Relaxed structures from a DFT study of interstitial Mn in As2Se3 (C2/m)

They can include metastable forms and reference structures, such as a clean host or a free molecule. Learned potentials proposed many of the starting structures, and made any amorphous part.

A periodic cell (As20MnSe30, atomic moments summing to 4.4 μB), relaxed in r2SCAN+rVV10:
51
Lattice="-0.8078 0 9.4708 6.8407 -9.333 0.0162 6.8407 9.333 0.0162" pbc="T T T"
Se 5.064 -1.913 0.133
Se 4.982 -5.636 0.175
Se 11.863 0.068 0.25
Se 5.037 1.813 0.256
Se 4.992 5.475 0.292
As 9.578 -0.056 1.346
As 2.7 1.863 1.251
As 9.502 3.702 1.329
As 9.598 -3.687 1.359
As 2.73 -1.941 1.392
Se 6.917 -3.782 2.561
Se 7.103 -7.545 2.719
Se 7.166 -0.12 2.706
Se 10.795 -1.86 2.764
Se 7.153 3.662 2.819
Se 7.29 7.462 2.765
Se 3.599 -3.791 3.171
Se 3.611 -0.013 3.276
Se 10.367 1.788 3.282
Se 3.277 3.971 3.364
As 7.816 -5.624 4.038
As 7.433 -2.042 4.158
As 1.386 -0.011 4.185
As 8.149 1.796 4.16
As 8.184 5.534 4.196
Mn 9.851 -2.829 4.739
As 4.629 -5.627 5.276
As 4.673 -1.838 5.28
As 4.707 1.901 5.315
As 5.429 5.737 5.313
As 11.875 -0.013 5.449
Se 9.574 -0.275 6.109
Se 2.489 1.907 6.193
Se 9.242 3.709 6.197
Se 2.416 -1.845 6.283
Se 5.563 -3.766 6.711
Se 8.905 -3.776 6.724
Se 5.701 0.034 6.655
Se 5.749 -7.425 6.754
Se 5.689 3.816 6.769
Se 5.936 7.479 6.91
As 3.284 -3.699 8.07
As 10.095 -1.951 8.125
As 3.35 -0.005 8.146
As 3.277 3.751 8.127
As 10.15 1.832 8.223
Se 7.832 -5.703 9.24
Se 7.862 -1.78 9.18
Se 7.815 1.882 9.22
Se 1.03 0 9.281
Se 7.788 5.608 9.344

A periodic cell (As40MnSe60, charge -3, atomic moments summing to 2.4 μB), relaxed in r2SCAN+rVV10:
101
Lattice="-13.6814 0 -0.0324 -6.0329 9.333 -9.487 -6.0329 -9.333 -9.487" pbc="T T T"
Se -13.902 0.031 -18.725
As -16.251 -0.046 -17.809
Se -18.794 -0.121 -16.59
Se -11.867 -1.835 -16.208
Se -11.835 1.86 -16.188
Se -15.499 -1.864 -15.865
Se -15.403 1.703 -15.876
Se -22.303 -0.001 -15.826
As -17.79 -1.788 -15.079
As -10.863 -3.717 -14.815
As -10.839 -0.007 -14.831
As -17.4 0.885 -14.755
As -10.808 3.713 -14.795
Mn -18.127 3.043 -13.998
As -20.252 1.807 -13.679
As -14.103 3.685 -13.605
As -14.055 -3.712 -13.504
As -20.859 -1.891 -13.531
As -13.976 -0.026 -13.368
Se -9.544 -5.545 -12.686
Se -9.429 5.58 -12.713
Se -16.27 -3.644 -12.581
Se -9.44 -1.832 -12.624
Se -9.547 1.783 -12.515
Se -16.266 3.592 -12.512
Se -16.187 -0.047 -12.342
Se -13.112 5.552 -12.266
Se -13.081 -5.594 -12.18
Se -19.91 -3.757 -12.207
Se -19.784 -0.149 -12.153
Se -19.743 3.613 -12.231
Se -12.967 -1.897 -12.081
Se -13.028 1.872 -12.098
As -8.833 3.567 -10.973
As -8.723 0.047 -10.878
As -8.786 -7.392 -10.782
As -15.563 -5.591 -10.757
As -8.659 7.425 -10.778
As -15.58 5.635 -10.701
As -15.467 -1.903 -10.605
As -15.472 1.788 -10.646
As -8.699 -3.669 -10.523
Se -11.016 3.703 -9.857
Se -11.027 7.395 -9.9
Se -11.107 -7.442 -9.822
Se -17.891 -5.575 -9.784
Se -17.83 -1.902 -9.762
Se -11.009 -0.03 -9.759
Se -17.864 1.86 -9.801
Se -17.92 5.607 -9.817
Se -11.071 -3.694 -9.677
Se -14.71 -7.479 -9.164
Se -7.805 5.679 -9.151
Se -14.725 7.475 -9.166
Se -7.909 -5.633 -9.061
Se -7.833 1.867 -9.148
Se -14.704 3.814 -9.054
Se -14.654 -3.814 -9.026
Se -7.832 -1.923 -9.042
Se -14.656 -0.005 -8.964
As -10.101 1.875 -8.169
As -17.053 3.727 -8.173
As -10.1 5.6 -8.202
As -17.076 7.503 -8.151
As -17.038 -7.467 -8.14
As -17 -3.779 -8.103
As -10.315 -1.822 -8.076
As -17.044 -0.017 -8.099
As -10.288 -5.663 -7.961
Se -12.688 -1.569 -6.905
Se -12.678 5.496 -6.872
Se -12.754 -5.527 -6.767
Se -5.797 -3.776 -6.676
Se -5.816 0.039 -6.677
Se -12.644 1.992 -6.745
Se -5.834 3.757 -6.672
Se -16.24 -5.658 -6.286
Se -16.261 -1.837 -6.304
Se -16.268 1.898 -6.317
Se -9.373 3.784 -6.294
Se -16.295 5.629 -6.307
Se -9.434 0.055 -6.247
Se -9.509 -3.852 -6.149
As -11.758 0.057 -5.442
As -11.665 3.816 -5.424
As -11.79 -3.947 -5.258
As -4.814 -1.862 -5.332
As -4.785 1.907 -5.267
As -14.858 -3.528 -4.175
As -8.138 -1.896 -4.11
As -14.9 0.119 -4.113
As -8.102 1.874 -4.087
As -14.948 3.795 -4.107
Se -3.467 0.041 -3.211
Se -10.338 -1.884 -3.148
Se -10.312 1.914 -3.121
Se -13.9 -1.767 -2.782
Se -7.102 -0.016 -2.746
Se -13.928 1.958 -2.739
As -9.578 0.012 -1.33
Se -11.898 0.02 -0.331

A periodic cell (As40MnSe60, charge +1, atomic moments summing to 3.8 μB), relaxed in r2SCAN+rVV10:
101
Lattice="-13.6814 0 -0.0324 -6.0329 9.333 -9.487 -6.0329 -9.333 -9.487" pbc="T T T"
Se -13.928 -0.002 -18.683
As -16.252 -0.073 -17.685
Se -11.843 -1.865 -16.284
Se -11.846 1.862 -16.23
Se -18.656 -0.141 -16.064
Se -15.429 -1.922 -15.881
Se -22.286 -0.024 -15.837
Se -15.462 1.834 -15.668
As -10.841 -3.716 -14.893
As -17.656 -2.057 -14.877
As -10.859 -0.01 -14.906
As -10.825 3.691 -14.83
As -17.513 1.408 -14.458
As -20.914 -1.834 -13.666
As -14.088 -0.004 -13.657
As -20.983 1.886 -13.681
As -14.095 -3.746 -13.609
As -14.013 3.675 -13.569
Se -16.412 -0.123 -12.787
Se -16.313 3.76 -12.755
Se -9.487 -5.561 -12.703
Se -9.473 -1.863 -12.671
Se -9.534 1.851 -12.71
Se -16.318 -3.767 -12.647
Se -9.654 5.608 -12.592
Se -19.923 -3.715 -12.317
Se -13.117 -1.843 -12.288
Se -19.934 0.018 -12.292
Se -20.021 3.756 -12.296
Se -13.12 5.603 -12.299
Se -13.066 -5.546 -12.211
Se -13.109 1.769 -12.193
As -8.69 -7.492 -10.856
As -8.691 -3.657 -10.922
As -8.784 3.738 -10.875
As -15.567 5.65 -10.854
As -15.514 -5.618 -10.8
As -8.705 0.019 -10.773
As -8.788 7.431 -10.835
As -15.54 -1.996 -10.715
As -15.569 1.854 -10.719
Se -11.11 -7.428 -9.854
Se -11.018 -3.671 -9.913
Se -17.902 5.615 -9.865
Se -17.867 -5.582 -9.792
Se -17.891 -1.934 -9.764
Se -11.014 -0.05 -9.783
Se -17.934 1.843 -9.798
Se -11.11 3.699 -9.843
Se -11.127 7.492 -9.776
Se -14.673 -7.481 -9.183
Se -7.891 -5.633 -9.217
Se -14.588 -3.692 -9.228
Se -7.772 -1.812 -9.21
Se -14.719 0.022 -9.165
Se -7.878 1.888 -9.188
Se -14.716 3.681 -9.203
Se -7.886 5.595 -9.231
Se -14.68 7.445 -9.218
As -10.245 -5.549 -8.537
As -10.221 1.87 -8.262
As -17.012 -7.513 -8.244
As -17.072 0.007 -8.178
As -17.065 3.76 -8.194
As -10.197 5.547 -8.197
As -17.033 7.489 -8.249
As -17.032 -3.769 -8.118
As -9.992 -1.856 -8.03
Se -12.653 -1.748 -6.9
Se -5.655 -3.753 -6.824
Se -12.675 1.843 -6.77
Se -5.817 3.761 -6.762
Se -12.668 5.506 -6.802
Se -12.947 -5.49 -6.747
Se -5.809 0.002 -6.711
Se -9.423 3.727 -6.351
Se -16.248 5.595 -6.368
Se -16.23 -5.615 -6.256
Se -8.914 -3.577 -6.296
Se -16.218 -1.837 -6.289
Se -9.401 0.014 -6.3
Se -16.28 1.885 -6.331
Mn -10.628 -5.222 -5.908
As -11.691 -0.001 -5.426
As -4.827 1.892 -5.36
As -11.655 3.685 -5.418
As -12.469 -3.641 -5.342
As -4.773 -1.859 -5.348
As -8.189 -1.986 -4.288
As -15.028 -3.712 -4.161
As -14.985 -0.001 -4.171
As -14.916 3.751 -4.192
As -7.969 1.865 -4.049
Se -10.335 -1.889 -3.182
Se -3.543 0.022 -3.214
Se -10.255 1.878 -3.181
Se -14.028 -1.846 -2.757
Se -13.975 1.87 -2.763
Se -7.066 0.069 -2.68
As -9.45 -0.008 -1.409
Se -11.866 0.028 -0.348

A periodic cell (As40MnSe60, charge -1, atomic moments summing to 3.8 μB), relaxed in r2SCAN+rVV10:
101
Lattice="-13.6814 0 -0.0324 -6.0329 9.333 -9.487 -6.0329 -9.333 -9.487" pbc="T T T"
Se -13.907 0.012 -18.625
As -16.245 -0.016 -17.64
Se -18.684 -0.02 -16.213
Se -11.857 1.801 -16.247
Se -11.798 -1.882 -16.143
Se -15.451 -1.878 -15.768
Se -22.247 0.023 -15.709
Se -15.436 1.854 -15.695
As -11.01 3.677 -14.878
As -10.768 -3.796 -14.75
As -17.693 -1.881 -14.833
As -10.815 -0.013 -14.798
As -17.682 1.859 -14.811
As -21.007 -1.828 -13.689
As -21.073 1.926 -13.69
As -14.087 -3.743 -13.626
As -14.124 0.004 -13.621
As -14.239 3.697 -13.637
Se -9.524 -5.642 -12.735
Se -16.319 -3.739 -12.667
Se -16.36 -0.042 -12.656
Se -16.465 3.727 -12.708
Se -9.527 -1.877 -12.648
Se -9.562 1.892 -12.613
Se -19.971 -3.744 -12.294
Se -13.091 -1.866 -12.262
Se -19.986 0.046 -12.348
Se -13.169 1.865 -12.251
Se -9.944 5.547 -12.254
Se -13.093 -5.602 -12.242
Se -20.012 3.797 -12.219
Se -13.292 5.552 -12.152
As -15.535 -1.834 -10.868
As -15.611 5.606 -10.858
As -15.513 -5.603 -10.824
As -8.671 -3.698 -10.793
As -15.595 1.87 -10.759
As -8.763 3.751 -10.817
As -8.807 7.364 -10.756
As -8.741 -7.524 -10.734
As -8.661 -0.001 -10.748
Se -11.064 -7.479 -9.774
Se -17.866 -5.628 -9.837
Se -17.857 -1.868 -9.847
Se -17.939 1.888 -9.791
Se -11.018 -3.714 -9.707
Se -11.008 -0.02 -9.738
Se -11.08 3.643 -9.684
Se -18.002 5.617 -9.679
Se -11.094 7.495 -9.702
Se -7.725 -1.914 -9.272
Se -14.644 0.065 -9.254
Se -14.674 -7.489 -9.195
Se -7.838 -5.645 -9.198
Se -14.646 -3.808 -9.249
Se -14.731 3.732 -9.192
Se -14.704 7.423 -9.217
Se -7.798 1.8 -9.147
Se -7.879 5.576 -9.111
As -17.025 -7.454 -8.276
As -16.942 -3.641 -8.238
As -10.141 1.823 -8.179
As -17.091 3.703 -8.196
As -10.14 -5.569 -8.123
As -10.104 -1.922 -8.06
As -16.971 -0.047 -8.115
As -10.186 5.549 -8.089
As -17.047 7.397 -8.137
Se -5.887 -3.819 -6.844
Se -12.426 -1.864 -6.76
Se -12.628 -5.597 -6.679
Se -15.743 -1.839 -6.708
Se -5.682 -0.141 -6.685
Se -12.566 1.827 -6.684
Se -12.651 5.57 -6.692
Se -5.757 3.649 -6.603
Se -9.281 -3.767 -6.35
Se -16.178 1.81 -6.32
Se -9.369 3.745 -6.272
Se -16.216 5.581 -6.312
Se -9.261 -0.03 -6.224
Se -16.354 -5.448 -6.124
As -11.614 -3.756 -5.278
As -11.482 0 -5.282
As -11.612 3.701 -5.329
As -5.349 -2.081 -5.192
As -4.673 1.775 -5.246
Mn -16.642 -3.045 -4.861
As -14.214 -3.585 -4.201
As -8.055 -1.887 -4.151
As -8.065 1.839 -4.153
As -14.841 -0.005 -4.08
As -14.916 3.715 -4.15
Se -10.3 1.844 -3.252
Se -3.425 -0.125 -3.234
Se -10.379 -1.871 -3.138
Se -7.082 -0.028 -2.755
Se -13.905 1.875 -2.737
Se -13.838 -1.785 -2.589
As -9.525 -0.055 -1.342
Se -11.861 0.035 -0.27

A periodic cell (As40MnSe60, atomic moments summing to 4.5 μB), relaxed in r2SCAN+rVV10:
101
Lattice="-13.6814 0 -0.0324 -6.0329 9.333 -9.487 -6.0329 -9.333 -9.487" pbc="T T T"
Se -13.831 -0.043 -18.676
As -16.214 0.057 -17.645
Se -11.848 1.77 -16.25
Se -11.854 -1.876 -16.226
Se -18.59 -0.017 -16.193
Se -22.271 -0.031 -15.853
Se -15.391 1.876 -15.765
Se -15.339 -1.875 -15.696
As -10.838 -3.724 -14.881
As -10.841 -0.026 -14.882
As -10.88 3.667 -14.885
As -17.556 -1.87 -14.757
As -17.633 1.864 -14.843
As -14.121 -3.707 -13.625
As -20.824 -1.869 -13.554
As -14.118 -0.047 -13.629
As -14.038 3.755 -13.556
As -20.827 1.851 -13.522
Se -9.659 5.582 -12.755
Se -16.336 -3.747 -12.667
Se -16.333 0 -12.67
Se -16.307 3.744 -12.685
Se -9.407 -5.574 -12.623
Se -9.405 -1.874 -12.572
Se -9.417 1.827 -12.623
Se -13.094 -1.877 -12.261
Se -13.105 -5.621 -12.179
Se -19.84 -3.696 -12.194
Se -19.841 -0.037 -12.194
Se -13.102 1.869 -12.184
Se -19.948 3.654 -12.151
Se -13.021 5.517 -12.028
As -15.599 5.73 -10.957
As -8.555 -7.371 -10.756
As -15.438 -5.727 -10.807
As -8.653 -3.689 -10.761
As -15.659 -1.879 -10.788
As -8.653 -0.061 -10.753
As -15.442 1.974 -10.81
As -8.587 3.622 -10.746
As -8.684 7.46 -10.688
Se -17.942 -1.878 -9.862
Se -17.919 5.621 -9.861
Se -17.867 -5.65 -9.827
Se -10.98 -3.715 -9.764
Se -10.982 -0.035 -9.761
Se -17.863 1.901 -9.83
Se -11.038 -7.447 -9.706
Se -11.042 3.702 -9.704
Se -11.033 7.464 -9.747
Se -14.656 -7.492 -9.162
Se -14.653 -3.793 -9.187
Se -7.694 -1.87 -9.168
Se -14.651 0.048 -9.188
Se -14.658 3.746 -9.162
Se -7.806 5.625 -9.186
Se -14.692 7.461 -9.214
Se -7.778 -5.66 -9.138
Se -7.782 1.915 -9.137
As -16.995 -7.62 -8.269
As -16.991 3.879 -8.269
As -16.892 -4.056 -8.236
As -16.886 0.311 -8.233
As -10.182 5.538 -8.152
As -17.01 7.463 -8.218
As -10.154 -5.599 -8.14
As -10.068 -1.876 -8.087
As -10.158 1.849 -8.135
Mn -18.064 -1.865 -7.159
Se -12.439 -1.875 -6.877
Se -12.582 -5.586 -6.752
Se -12.587 1.842 -6.758
Se -5.821 3.816 -6.76
Se -12.563 5.61 -6.708
Se -5.934 -3.877 -6.628
Se -5.942 0.136 -6.63
Se -16.253 -5.668 -6.357
Se -16.256 1.92 -6.355
Se -16.237 5.614 -6.367
Se -9.324 -3.733 -6.27
Se -9.334 -0.011 -6.267
Se -9.369 3.712 -6.278
Se -15.652 -1.876 -6.217
As -11.566 -3.728 -5.391
As -11.578 -0.018 -5.392
As -4.854 1.922 -5.399
As -11.613 3.727 -5.358
As -4.702 -1.877 -4.523
As -15.069 -3.638 -4.394
As -15.082 -0.152 -4.427
As -7.215 -1.875 -4.059
As -8.012 1.827 -4.069
As -14.777 3.736 -4.028
Se -3.623 -0.007 -3.274
Se -10.204 -1.872 -3.158
Se -10.278 1.844 -3.193
Se -14 -1.884 -3.01
Se -13.901 1.952 -2.645
Se -6.99 0.068 -2.544
As -9.562 -0.144 -1.468
Se -11.887 -0.036 -0.371

A periodic cell (As40MnSe60, charge +2, atomic moments summing to 4.6 μB), relaxed in r2SCAN+rVV10:
101
Lattice="-13.6814 0 -0.0324 -6.0329 9.333 -9.487 -6.0329 -9.333 -9.487" pbc="T T T"
Se -13.888 -0.008 -18.657
As -16.234 -0.017 -17.674
Se -11.85 -1.867 -16.262
Se -18.681 -0.01 -16.249
Se -11.829 1.851 -16.247
Se -15.438 -1.869 -15.801
Se -22.277 -0.001 -15.826
Se -15.449 1.871 -15.808
As -10.855 -3.732 -14.896
As -17.68 -1.872 -14.879
As -10.853 -0.016 -14.887
As -17.68 1.847 -14.87
As -10.811 3.694 -14.882
As -14.106 -3.734 -13.642
As -20.963 -1.829 -13.606
As -14.098 0.02 -13.621
As -20.922 1.882 -13.603
As -14.098 3.739 -13.613
Se -9.521 -5.608 -12.656
Se -16.323 -3.734 -12.689
Se -9.521 -1.861 -12.657
Se -16.329 -0.005 -12.683
Se -9.498 1.866 -12.664
Se -16.34 3.736 -12.69
Se -9.49 5.599 -12.661
Se -19.91 -3.735 -12.261
Se -13.121 -5.609 -12.232
Se -13.125 -1.859 -12.231
Se -19.946 0.016 -12.242
Se -13.097 1.877 -12.243
Se -19.927 3.734 -12.228
Se -13.095 5.6 -12.24
As -15.52 -5.612 -10.865
As -8.909 -3.739 -10.872
As -15.521 -1.861 -10.865
As -8.736 -7.538 -10.801
As -8.736 0.061 -10.801
As -15.543 1.884 -10.818
As -8.724 3.756 -10.783
As -15.544 5.599 -10.834
As -8.723 7.437 -10.781
Se -17.901 -5.638 -9.851
Se -11.065 -7.479 -9.801
Se -11.125 -3.735 -9.801
Se -17.902 -1.834 -9.847
Se -11.065 0.01 -9.802
Se -17.889 1.875 -9.835
Se -11.064 3.741 -9.813
Se -17.892 5.602 -9.844
Se -11.063 7.459 -9.812
Mn -6.026 -3.738 -9.475
Se -14.678 -7.477 -9.203
Se -7.843 -5.632 -9.157
Se -14.618 -3.731 -9.202
Se -7.842 -1.834 -9.155
Se -14.679 0.013 -9.204
Se -7.857 1.873 -9.171
Se -14.681 3.741 -9.193
Se -7.853 5.599 -9.16
Se -14.68 7.459 -9.192
As -17.008 -7.529 -8.203
As -17.009 0.072 -8.204
As -10.202 1.887 -8.189
As -17.021 3.763 -8.223
As -10.201 5.601 -8.171
As -17.019 7.443 -8.22
As -10.225 -5.604 -8.14
As -16.831 -3.727 -8.129
As -10.223 -1.856 -8.14
Se -12.62 -5.607 -6.774
Se -12.622 -1.857 -6.773
Se -5.799 0.02 -6.762
Se -12.65 1.878 -6.763
Se -5.818 3.737 -6.776
Se -12.65 5.6 -6.765
Se -5.836 -3.732 -6.733
Se -16.221 -5.606 -6.346
Se -9.422 -3.732 -6.315
Se -16.222 -1.859 -6.348
Se -9.418 -0.003 -6.322
Se -16.247 1.868 -6.342
Se -9.406 3.735 -6.315
Se -16.254 5.6 -6.343
As -11.64 -3.732 -5.363
As -4.781 -1.824 -5.399
As -11.65 0.021 -5.385
As -4.823 1.886 -5.402
As -11.648 3.738 -5.393
As -14.888 -3.734 -4.107
As -8.064 -1.871 -4.125
As -14.887 -0.018 -4.114
As -8.061 1.846 -4.133
As -14.928 3.693 -4.115
Se -10.306 -1.868 -3.203
Se -3.464 -0.001 -3.176
Se -10.292 1.871 -3.195
Se -7.061 -0.011 -2.755
Se -13.912 1.847 -2.753
Se -13.893 -1.87 -2.74
As -9.509 -0.02 -1.328
Se -11.854 -0.007 -0.346

A periodic cell (As40MnSe60, charge -1, atomic moments summing to 3.7 μB), relaxed in r2SCAN+rVV10:
101
Lattice="-13.6814 0 -0.0324 -6.0329 9.333 -9.487 -6.0329 -9.333 -9.487" pbc="T T T"
Se -13.838 0.022 -18.789
As -16.12 -0.081 -17.698
Se -18.743 0.07 -16.475
Se -15.056 -1.921 -16.263
Se -11.742 -1.868 -16.24
Se -11.836 1.842 -16.215
Se -22.259 -0.008 -15.83
Se -15.427 1.785 -15.823
As -18.634 -1.842 -14.97
As -17.669 1.822 -14.979
As -10.776 -3.742 -14.859
As -10.863 3.739 -14.85
As -10.789 0.004 -14.812
Mn -16.267 -1.764 -14.231
As -21.053 -1.894 -13.791
As -20.967 1.841 -13.703
As -14.239 -0.384 -13.638
As -13.98 -3.831 -13.47
As -13.972 3.721 -13.519
Se -9.5 -5.585 -12.756
Se -9.523 1.839 -12.759
Se -16.297 -3.747 -12.703
Se -16.253 3.718 -12.68
Se -9.496 5.592 -12.727
Se -16.366 0.022 -12.556
Se -9.692 -1.873 -12.521
Se -19.975 -3.699 -12.373
Se -19.993 -0.044 -12.392
Se -19.943 3.706 -12.322
Se -13.082 5.707 -12.242
Se -13.055 -5.706 -12.135
Se -13.111 -1.966 -12.109
Se -13.033 2.109 -12.004
As -8.772 -3.685 -10.876
As -8.794 -0.072 -10.879
As -15.566 5.627 -10.857
As -8.715 7.443 -10.918
As -8.701 -7.455 -10.812
As -15.272 1.963 -10.79
As -8.672 3.696 -10.807
As -15.55 -5.673 -10.689
As -15.544 -1.874 -10.695
Se -11.039 -7.438 -9.859
Se -11.028 3.67 -9.852
Se -17.898 5.605 -9.859
Se -11.022 7.451 -9.899
Se -17.921 -5.639 -9.807
Se -11.051 -3.757 -9.768
Se -17.92 -1.868 -9.81
Se -11.063 -0.013 -9.778
Se -17.925 1.895 -9.817
Se -7.786 5.571 -9.319
Se -7.837 -5.636 -9.208
Se -7.848 -1.873 -9.232
Se -14.65 -0.001 -9.154
Se -7.823 1.885 -9.205
Se -14.672 3.736 -9.155
Se -14.666 7.484 -9.21
Se -14.718 -7.45 -9.149
Se -14.705 -3.739 -9.093
As -17.076 0.081 -8.256
As -17.081 3.687 -8.275
As -17.112 -7.469 -8.193
As -10.159 -5.654 -8.239
As -10.158 -1.871 -8.162
As -10.153 1.925 -8.25
As -10.111 5.644 -8.235
As -17.017 7.444 -8.163
As -17.065 -3.696 -8.139
Se -12.648 5.55 -6.989
Se -12.618 -5.614 -6.795
Se -12.608 -1.871 -6.773
Se -5.803 0.007 -6.766
Se -12.627 1.881 -6.782
Se -5.804 3.759 -6.751
Se -5.818 -3.711 -6.735
Se -16.263 -1.879 -6.356
Se -16.273 1.869 -6.382
Se -9.379 3.776 -6.353
Se -16.194 5.597 -6.353
Se -16.292 -5.61 -6.348
Se -9.373 -3.757 -6.325
Se -9.387 0.003 -6.304
As -11.609 3.767 -5.477
As -11.593 -3.757 -5.418
As -4.797 -1.842 -5.36
As -11.618 0.023 -5.418
As -4.812 1.884 -5.394
As -14.914 -3.759 -4.211
As -14.897 0.013 -4.196
As -14.913 3.73 -4.2
As -8.058 -1.839 -4.15
As -8.07 1.853 -4.103
Se -3.457 0.002 -3.253
Se -10.299 -1.857 -3.162
Se -10.308 1.885 -3.193
Se -13.901 -1.872 -2.863
Se -7.065 0.002 -2.763
Se -13.903 1.868 -2.812
As -9.556 -0.03 -1.318
Se -11.879 -0.028 -0.34

A periodic cell (As20MnSe30, charge -1, atomic moments summing to 3.8 μB), relaxed in r2SCAN+rVV10 with forces of up to 0.10 eV/Å left:
51
Lattice="-0.8078 0 9.4708 6.8407 -9.333 0.0162 6.8407 9.333 0.0162" pbc="T T T"
Se 11.924 -0.052 0.133
Se 4.934 -1.858 0.239
Se 4.959 1.843 0.24
Se 5.007 5.479 0.246
Se 4.999 -5.527 0.258
As 9.518 -3.813 1.195
As 9.61 -0.05 1.236
As 9.523 3.734 1.236
As 2.617 -1.756 1.439
As 2.656 1.759 1.392
Se 7.11 -3.695 2.75
Se 7.253 -0.009 2.721
Se 7.102 -7.524 2.795
Se 7.16 3.612 2.798
Se 7.073 7.513 2.839
Se 3.669 0.005 2.901
Se 3.455 3.654 3.114
Se 3.422 -3.686 3.194
Se 10.416 -1.945 3.19
Se 10.53 1.739 3.333
As 8.1 -5.58 4.111
As 8.145 -1.923 4.094
As 8.212 1.818 4.133
As 8.024 5.612 4.112
As 1.261 0.127 4.298
Mn 11.281 -0.34 4.915
As 4.692 -5.41 5.209
As 4.654 -1.775 5.338
As 4.719 5.344 5.285
As 4.799 1.773 5.354
Se 2.514 1.858 6.123
As 6.391 -8.989 6.216
Se 9.306 -3.804 6.168
Se 2.408 -1.87 6.248
Se 9.335 3.747 6.221
Se 9.302 -0.011 6.416
Se 5.685 -3.568 6.616
Se 5.658 7.175 6.589
Se 5.727 3.584 6.727
Se 5.684 -0.034 6.766
Se 5.864 -6.783 6.896
As 10.129 -1.796 7.981
As 10.178 1.867 8.039
As 3.265 -3.728 8.184
As 3.206 -0.044 8.162
As 3.312 3.714 8.223
Se 7.798 -5.529 9.179
Se 7.844 -1.838 9.197
Se 0.917 -0.047 9.209
Se 7.899 1.825 9.18
Se 7.779 5.459 9.174

A periodic cell (As20MnSe30, charge -1, atomic moments summing to 3.8 μB), relaxed in r2SCAN+rVV10:
51
Lattice="-0.8078 0 9.4708 6.8407 -9.333 0.0162 6.8407 9.333 0.0162" pbc="T T T"
Se 5.121 -1.858 0.242
Se 5.08 5.554 0.239
Se 5.086 -5.604 0.269
Se 12.002 0.025 0.337
Se 5.075 1.803 0.283
As 9.572 3.735 0.954
As 2.744 1.818 1.133
As 9.657 -0.086 1.281
As 9.636 -3.796 1.372
As 2.905 -1.961 1.519
Se 6.726 4.018 2.578
Se 7.046 7.657 2.648
Se 7.197 -3.755 2.726
Se 7.16 -0.046 2.678
Se 7.12 -7.43 2.809
Se 3.785 -3.672 3.152
Se 10.411 -1.852 3.192
Se 3.573 3.755 3.24
Se 3.507 -0.045 3.259
Se 10.424 1.748 3.435
Mn 8.941 3.814 3.543
As 8.125 -1.917 4.034
As 1.213 0.054 4.084
As 8.202 -5.615 4.159
As 7.221 5.747 4.155
As 8.176 1.515 4.275
As 4.622 -1.954 5.14
As 4.908 5.624 5.222
As 4.931 -5.668 5.394
As 4.901 1.847 5.356
As 11.698 -0.019 5.459
Se 2.625 1.895 6.193
Se 9.5 3.739 6.201
Se 2.519 -1.906 6.307
Se 9.491 -0.077 6.393
Se 9.158 -3.706 6.546
Se 5.745 -3.687 6.646
Se 5.785 0.026 6.676
Se 5.785 3.816 6.665
Se 5.87 -7.501 6.813
Se 5.768 7.371 6.788
As 3.41 -3.649 7.991
As 3.312 3.845 8.004
As 10.189 -2.024 8.085
As 3.47 -0.008 8.179
As 10.376 1.75 8.235
Se 7.934 1.816 9.115
Se 7.913 5.603 9.135
Se 7.882 -5.606 9.237
Se 1.09 0.031 9.157
Se 7.885 -1.829 9.278

A periodic cell (As20MnSe30, atomic moments summing to 4.4 μB), relaxed in r2SCAN+rVV10 with forces of up to 0.10 eV/Å left:
51
Lattice="-0.8078 0 9.4708 6.8407 -9.333 0.0162 6.8407 9.333 0.0162" pbc="T T T"
Se 5.082 -1.82 0.154
Se 4.995 1.891 0.189
Se 5.036 -5.527 0.259
Se 11.844 0.119 0.3
Se 5.034 5.525 0.252
As 9.538 3.762 1.238
As 9.595 -0.038 1.316
As 2.685 1.889 1.315
As 9.598 -3.675 1.356
As 2.767 -1.773 1.424
Se 6.938 0.031 2.559
Se 7.194 -3.607 2.731
Se 7.087 3.837 2.715
Se 7.162 -7.394 2.835
Se 10.832 -1.877 2.801
Se 7.298 7.481 2.769
Se 3.63 0.059 3.139
Se 3.614 -3.717 3.268
Se 3.546 3.807 3.277
Se 10.107 1.668 3.392
As 7.79 1.922 4.022
As 7.558 -1.681 4.136
As 8.173 -5.544 4.187
As 1.36 0.072 4.183
As 8.237 5.631 4.212
Mn 9.959 -0.662 4.677
As 4.731 -5.628 5.339
As 4.696 -1.884 5.299
As 12.369 -0.104 5.302
As 4.651 1.904 5.317
As 4.929 5.613 5.411
Se 9.495 -3.541 6.2
Se 2.411 1.899 6.196
Se 9.348 3.71 6.226
Se 2.445 -1.879 6.262
Se 5.718 -3.751 6.68
Se 5.58 0.032 6.737
Se 8.944 0.026 6.722
Se 5.741 3.71 6.746
Se 5.724 -7.517 6.776
Se 5.916 7.436 6.872
As 3.353 -3.731 8.142
As 10.118 -1.79 8.105
As 3.312 -0.015 8.117
As 10.133 1.845 8.125
As 3.307 3.79 8.191
Se 7.833 -5.574 9.232
Se 7.877 -1.934 9.196
Se 7.841 1.943 9.242
Se 0.962 0.001 9.343
Se 7.872 5.592 9.27
